Simulation summary

* CrHf$_{4}$NbN$_{6}$ in P$\bar{3}$m1, +1.2% axial strain in the [0001] direction: r2SCAN+rVV10 net moment 0.17 μB/atom
* Hf$_{4}$CN$_{3}$ in Pm$\bar{3}$m, at 7.5 GPa: RPBE volume 11.7 Å³/atom
* cubic perovskite BaTiO$_{3}$, under +3.6% shear between [001] and [110]: rigid-ion Morse (force field) energy relative to the unstrained cell 6.773 meV/atom, shear stress 4.702 GPa
* LaFe2AsN in Cmcm, +2% biaxial strain in the (100) plane: LDA density of states within about 0.2 eV of the Fermi level 0.609 states/eV per atom
* RbKCu$_{2}$O$_{4}$ in Amm2, +0.8% (001) biaxial strain: MACE-MPA-0+D3(BJ) (machine-learned potential) (remark: doubtful: it relaxed to a cell whose proportions differ from the given one's by over 8%) volume 18.3 Å³/atom
* Zr$_{3}$O in R32, -3% axial strain in the [11$\bar{2}$0] direction: SevenNet-0 (machine-learned potential) volume 18.2 Å³/atom; vs expt.: unstrained Zr3O (R-3c): volume 17.83 Å³/atom (diffraction)
* PtSiCSn in P3m1: rev-vdW-DF2 density of states within about 0.2 eV of the Fermi level 0.426 states/eV per atom
* NbO$_{2}$ in I4$_{1}$/a, -0.8% axial strain in the [001] direction: r²SCAN mean transverse strain 0.272 %
* Zn$_{2}$VAsO$_{7}$ in C2/m: SevenNet-l3i5 (machine-learned potential) volume 12.6 Å³/atom
* Pb$_{5}$ZrCr$_{4}$O$_{15}$ in Cmm2: r²SCAN net moment 0.00 μB/atom
* HgZnSeTe in P3m1: Stillinger-Weber (force field) (remark: without LO-TO splitting) top optical phonon 291 cm-1
* YGaAl$_{2}$N$_{4}$ in C2/m: PET-OMAD-S (machine-learned potential) (remark: without LO-TO splitting) top optical phonon 698 cm-1
* Nb$_{3}$VC$_{2}$ in P3m1: MACE-MPA-0 (machine-learned potential) lowest optical phonon at the zone centre (negative if imaginary) 63.40 cm⁻¹
* FeNi$_{2}$Ge in P4/mmm, +1% (001) biaxial strain: GGA-PBEsol (remark: not the ground state) net moment 0.59 μB/atom
* PtAgCu2 in R-3m, +1.6% uniaxial strain along [0001], other dimensions held: GGA-PBE mean distance to the nearest neighbour 2.717 Å, shortest distance from Pt to its first shell of neighbours 2.686 Å, longest distance from Pt to its first shell of neighbours 2.768 Å
* Co$_{3}$S$_{4}$ in Fd$\bar{3}$m, -0.75% (110) biaxial strain: GGA-PBE density 5.096 g/cm³, mean distance to the nearest neighbour 2.158 Å, shortest distance from Co to its first shell of neighbours 2.120 Å, longest distance from Co to its first shell of neighbours 2.253 Å, strain normal to the (110) plane 0.755 %; vs expt.: unstrained Co3S4 (linnaeite, spinel type, Fd-3m): density 4.8772 g/cm³ (298 K, X-ray diffraction)
* ordered Mg$_{0.25}$Zn$_{0.75}$O in P3m1: GGA-PBE volume 12.3 Å³/atom
* In$_{4}$Te$_{2}$SeS in P3m1, -0.75% (0001) biaxial strain: vdW-DF-C09 volume 31.2 Å³/atom
* FeSi-type RuGe: HSE06@PBE calculated band gap 0.31 eV; vs expt.: band gap 0.15 eV (B20 cubic, ceramic, electrical resistivity)
* NiPt in R$\bar{3}$m: LDA density of states within about 0.2 eV of the Fermi level 1.627 states/eV per atom, mean Fermi velocity 3.156 10⁵ m/s, spin polarisation near the Fermi level -51.41 %, largest spin moment on one atom 0.658 μB; vs expt.: Ni0.5Pt0.5 (alloy, Fm-3m): ordered moment 0.28 μB (for Ni, magnetic diffuse neutron scattering)
* AuO$_{2}$ in Cmcm: r2SCAN+rVV10 density of states within about 0.2 eV of the Fermi level 0.691 states/eV per atom
* GeSi3O8 in P3m1: LDA (remark: doubtful) hole mass (harmonic mean over directions) 1.694 m_e
* Ca$_{2}$SnGeF$_{8}$ in P4mm: rVV10 mean electron mass 0.72 m_e
* alpha-Ga$_{4}$GeO$_{8}$: revPBE+D3 calculated band gap 1.98 eV